Benchmark for RbB3O5 (P212121)

Volume
- calculated, DFT (r2SCAN): 12.49 Å³/atom
- calculated, r2SCAN+rVV10: 11.97 Å³/atom
- measured: 12.39 Å³/atom (diffraction)
- measured: 12.75 Å³/atom (diffraction)